DFT results

Ag6InSn (space group P4/mmm) / LDA / cell parameter a: 5.788 Å / c-axis lattice parameter: 4.145 Å / density: 10.54 g cm⁻³ / average distance from each atom to its closest neighbor: 2.883 Å / min. Sn–1NN distance: 2.894 Å / longest Sn–neighbour distance in the first coordination sphere: 2.923 Å
vacancy-ordered double perovskite Cs2SnCl6 (space group Fm-3m) / HSE06@PBE / theoretical minimum direct energy gap: 3.963 eV [measured: band gap = 3.9 eV (vacancy-ordered double perovskite)]
Cu1 In1 Na2 P2 (space group P-4m2) / PET-OMAD-S (machine-learned potential) / cell volume per atom: 20 Å^3/atom
In1 Se1, isolated sheet, uniaxial Δa/a0 = +4% at fixed transverse dimensions, with a the shortest lattice vector / rSCAN / hole eff. mass (directional harmonic avg.): 0.638 m₀
alpha-Fe / WC / density of states within about 0.2 eV of the Fermi energy: 0.935 states/eV per atom / mean Fermi velocity ⟨vF⟩: 4.269 10⁵ m/s / spin polarization near the Fermi level: 43.16 % / largest local magnetic moment (spin contribution): 2.081 Bohr magnetons [measured: ordered moment = 2.2 μB (for Fe, by neutron scattering)]
Mg1 O5 Zn4 (space group C2/m) / MACE-MPA-0+D3(BJ) (machine-learned potential) / frequency of the lowest Γ-point optical mode (negative values denote imaginary frequencies): 122.3 cm⁻¹
Cu2 Se4 Sn1 Zn1 (space group I-42m), P = 4 GPa / GGA-PBEsol / cell volume per atom: 22 Å^3/atom [measured: Cu2 Se4 Sn1 Zn1 (I-42m) at ambient pressure: volume = 22.93 Å³/atom (diffraction)]
TaNbW2 (space group F-43m), at 3 GPa / GGA-PBEsol (remark: without LO-TO splitting) / top zone-centre optical mode: 242 cm⁻¹